{"formula": "C₂₀H₁₇N₃O₃", "sg": "P1", "case": "at a pressure of 2 GPa", "xc": "rVV10", "mean atomic volume [Å³ per atom]": 8.6, "measured": "C20H17N3O3 (P1) at ambient pressure: volume = 10.45 Å³/atom (293 K, diffraction)"}
{"formula": "Bi2 Ca1 In4", "sg": "C2/m", "xc": "DFT-PBEsol", "mean atomic volume [Å³ per atom]": 28.0}
{"formula": "InGa5B2N8", "sg": "R3m", "xc": "DFT-PBEsol", "mean atomic volume [Å³ per atom]": 10.5}
{"formula": "Hg1 Mg1 Pt3 Si1", "sg": "R3m", "xc": "r2SCAN+D3(BJ)", "mean atomic volume [Å³ per atom]": 16.2}
{"formula": "Ge2 Mn1 V1 Zr2", "sg": "P-4m2", "xc": "DFT-r2SCAN", "remark": "doubtful", "mean atomic volume [Å³ per atom]": 17.1}
{"formula": "Zr4GaSiC2", "sg": "P-6m2", "xc": "DFT-r2SCAN", "mean atomic volume [Å³ per atom]": 16.6}
{"formula": "Al2 Ga2 N1 Sb3", "sg": "Cm", "xc": "PET-OMat-S (machine-learned potential)", "mean atomic volume [Å³ per atom]": 23.8}
{"formula": "Be1 Cd3 Mg2 Se6", "sg": "P3m1", "xc": "DFT-r2SCAN", "mean atomic volume [Å³ per atom]": 26.1}
{"formula": "triclinic copper(II) tungstate", "sg": "P-1", "case": "under biaxial strain of -1.2% in the (001) plane", "xc": "DFT-PBEsol", "mean atomic volume [Å³ per atom]": 10.9, "measured": "unstrained CuWO4 (P-1): volume = 11.02 Å³/atom (diffraction)"}
{"formula": "FrCsMnF5", "sg": "Pmmm", "xc": "r2SCAN+rVV10", "mean atomic volume [Å³ per atom]": 21.5}
{"formula": "Ba1 Se2 Te1", "sg": "P-42₁m", "xc": "DFT-r2SCAN", "mean atomic volume [Å³ per atom]": 30.4}
{"formula": "Cu2 Hg1 Sc3", "sg": "P4/mmm", "xc": "HSE12s", "mean atomic volume [Å³ per atom]": 18.9}
{"formula": "C₁₀H₄Br₂N₄S₄", "sg": "P2₁/c", "case": "at a pressure of 1 GPa", "xc": "DFT (LDA)", "mean atomic volume [Å³ per atom]": 13.2, "measured": "C10H4Br2N4S4 (P21/c) at ambient pressure: volume = 15.41 Å³/atom (296 K, diffraction)"}
{"formula": "AlBNSb", "sg": "P3m1", "xc": "PET-MAD-S 1.6 (machine-learned potential)", "mean atomic volume [Å³ per atom]": 15.0}
{"formula": "C1 Nb1 Ti1", "sg": "P-3m1", "case": "P-3m1 chemical order, 12% hetero-pairs", "xc": "DFT-PBEsol", "mean atomic volume [Å³ per atom]": 13.4}
{"formula": "Cl1 Eu2 H3", "sg": "P-3m1", "case": "under biaxial strain of +0.8% in the (0001) plane", "xc": "HISS", "mean atomic volume [Å³ per atom]": 16.5}
{"formula": "In2 Pd4 Zr3", "sg": "P-3m1", "case": "at a pressure of 6 GPa", "xc": "HISS", "mean atomic volume [Å³ per atom]": 17.5}
{"formula": "Ge2 Ni1 Si2 Ti3", "sg": "Pmm2", "xc": "MACE-MPA-0 (machine-learned potential)", "mean atomic volume [Å³ per atom]": 14.8}
{"formula": "S2 Se2 Te3 Zn7", "sg": "R3m", "xc": "DFT-PBEsol", "mean atomic volume [Å³ per atom]": 23.8}
{"formula": "Se1 Te2", "sg": "R3m", "case": "at a pressure of 1 GPa", "xc": "DFT (LDA)", "mean atomic volume [Å³ per atom]": 27.7}
{"formula": "CdSiP₂ (cadmium silicon diphosphide)", "sg": "I-42d", "xc": "DFT-r2SCAN", "mean atomic volume [Å³ per atom]": 21.2}
{"formula": "LaCuS2", "sg": "P63/mmc", "xc": "DFT-HSE06", "mean atomic volume [Å³ per atom]": 29.6, "measured": "LaCuS2 (P21/c): volume = 20.70 Å³/atom (diffraction)"}
{"formula": "Al2 Ni1 Pt1", "sg": "Fm-3m", "xc": "MS-PBEl", "mean atomic volume [Å³ per atom]": 13.2}
{"formula": "pyrochlore Lu₂V₂O₇", "case": "at a pressure of 4 GPa", "xc": "SevenNet-0 (machine-learned potential)", "mean atomic volume [Å³ per atom]": 11.1}
{"formula": "Al4 Ga3 P6 Sb1", "sg": "R3m", "xc": "PET-MAD-S 1.6 (machine-learned potential)", "mean atomic volume [Å³ per atom]": 21.5}
{"formula": "Ca1 Hf3 O9 Sr2", "sg": "Pm", "xc": "MACE-MPA-0 (machine-learned potential)", "mean atomic volume [Å³ per atom]": 13.6}
{"formula": "Au8 Hf1", "sg": "I4/mmm", "xc": "DFT-PBEsol", "mean atomic volume [Å³ per atom]": 17.4}
{"formula": "C2 In2 Nb1 Zr3", "sg": "P3m1", "xc": "MACE-MPA-0 (machine-learned potential)", "mean atomic volume [Å³ per atom]": 17.8}
{"formula": "Co3 Ir1", "sg": "Immm", "xc": "DFT-r2SCAN", "mean atomic volume [Å³ per atom]": 12.2}
{"formula": "Cu1 Ta1", "sg": "Pm-3m", "xc": "DFT-r2SCAN", "mean atomic volume [Å³ per atom]": 14.8}
{"formula": "InSe (indium(II) selenide)", "sg": "C2/m", "case": "under uniaxial strain of +1% in the [100] direction", "xc": "HSE06+D3", "mean atomic volume [Å³ per atom]": 27.9}
{"formula": "L12 VCo₃", "xc": "DFT-PBEsol", "mean atomic volume [Å³ per atom]": 10.4, "measured": "VCo3 (P6/mmm): volume = 11.21 Å³/atom (diffraction)"}